DFT results

Ga2NP in P3m1, trigonal, +1.2% [0001] uniaxial strain by PET-MAD-S 1.6 (machine-learned potential) (remark: without LO-TO splitting) -> maximum zone-center phonon frequency (no LO-TO splitting) 564 cm⁻¹
AlBNAs in R3m, rhombohedral, under biaxial strain of -2.25% in the (10-10) plane, other dimensions fixed by PET-OMat-S (machine-learned potential) (remark: without LO-TO splitting) -> maximum zone-center phonon frequency (no LO-TO splitting) 862 cm⁻¹
KBiO2 in R-3m, rhombohedral by MACE-MPA-0 (machine-learned potential) (remark: without LO-TO splitting) -> maximum zone-center phonon frequency (no LO-TO splitting) 360 cm⁻¹
Cu2In2S3Se in C2, monoclinic, -0.5% [010] uniaxial strain by PET-OMAD-S+D3(BJ) (machine-learned potential) (remark: without LO-TO splitting) -> maximum zone-center phonon frequency (no LO-TO splitting) 325 cm⁻¹
cubic BAs, [110], [001] shear strain component = +2.25% by DFT (PBEsol) (remark: without LO-TO splitting) -> maximum zone-center phonon frequency (no LO-TO splitting) 702 cm⁻¹ [expt.: unstrained BAs (zinc blende, F-43m): highest zone-centre phonon 698 cm⁻¹ (single crystal, 294 K, Raman spectroscopy)]
Ga4AlP2As3 in I-4m2, tetragonal by GFN1-xTB (tight binding) (remark: without LO-TO splitting) -> maximum zone-center phonon frequency (no LO-TO splitting) 352 cm⁻¹
Sr2AlBiO6 in Fm-3m, cubic, at the lattice parameters of Sr2AlTaO6 by DFT (PBE) (remark: without LO-TO splitting) -> maximum zone-center phonon frequency (no LO-TO splitting) 815 cm⁻¹
PbC3 in P-4m2, tetragonal by DFT (PBE) (remark: without LO-TO splitting) -> maximum zone-center phonon frequency (no LO-TO splitting) 831 cm⁻¹
Ti6AlN7 in C2/m, monoclinic by GFN1-xTB (tight binding) (remark: without LO-TO splitting) -> maximum zone-center phonon frequency (no LO-TO splitting) 474 cm⁻¹
BaFe2ZrO6 in R3, rhombohedral by CHGNet 0.3.0 (machine-learned potential) (remark: without LO-TO splitting) -> maximum zone-center phonon frequency (no LO-TO splitting) 637 cm⁻¹
CsRbSn2I6 in P4/mmm, tetragonal by PET-OMat-S+D3(BJ) (machine-learned potential) (remark: without LO-TO splitting) -> maximum zone-center phonon frequency (no LO-TO splitting) 118 cm⁻¹
Zr6TiTe2 in P-62m, hexagonal by SevenNet-0 (machine-learned potential) (remark: without LO-TO splitting) -> maximum zone-center phonon frequency (no LO-TO splitting) 164 cm⁻¹
Hf4NbN5 in I4/mmm, tetragonal by PET-MAD-S 1.6 (machine-learned potential) (remark: without LO-TO splitting) -> maximum zone-center phonon frequency (no LO-TO splitting) 572 cm⁻¹
Li2TlBiCl6 in Fm-3m, cubic by DFT (PBEsol) (remark: without LO-TO splitting) -> maximum zone-center phonon frequency (no LO-TO splitting) 273 cm⁻¹
Cs2CdZnO3 in Pc, monoclinic by SevenNet-l3i5+D3(BJ) (machine-learned potential) (remark: without LO-TO splitting) -> maximum zone-center phonon frequency (no LO-TO splitting) 484 cm⁻¹
Cd2HgS3 in I-4m2, tetragonal by DFT (PBEsol) (remark: without LO-TO splitting) -> maximum zone-center phonon frequency (no LO-TO splitting) 282 cm⁻¹